{"formula": "kesterite Cu2ZnGeS4", "observed": "band gap 2.11 eV (10 K, optical transmission)", "xc": "DD-r2SCANH with spin-orbit coupling", "calculated band gap [eV]": 1.9}
{"formula": "ordered Cu2Sn0.125Si0.875O3", "sg": "Pm", "xc": "B3LYP", "calculated band gap [eV]": 2.6}
{"formula": "LiAlSi2N4", "sg": "Pc", "xc": "HSE06", "calculated band gap [eV]": 6.0}
{"formula": "NaSi13C12H9", "sg": "P1", "xc": "HSE06", "calculated band gap [eV]": 3.4}
{"formula": "strontium vanadium oxide Sr10V6O25", "sg": "P-6", "xc": "an optimally tuned hybrid with spin-orbit coupling", "calculated band gap [eV]": 4.7}
{"formula": "CdIn2Se4", "sg": "P-42m", "case": "start: r²SCAN", "observed": "band gap 1.55 eV (α, indirect, photoconductivity)", "xc": "GW (G0W0 from r2SCAN)", "calculated band gap [eV]": 2.1}
{"formula": "ordered In0.875Al0.125As", "sg": "F-43m", "xc": "r2SCAN+rVV10", "calculated band gap [eV]": 0.4}
{"formula": "LiSc2Zr3Pt4AuPb2Sn3", "sg": "I-4m2", "xc": "HSE06 with spin-orbit coupling", "calculated band gap [eV]": 0.8}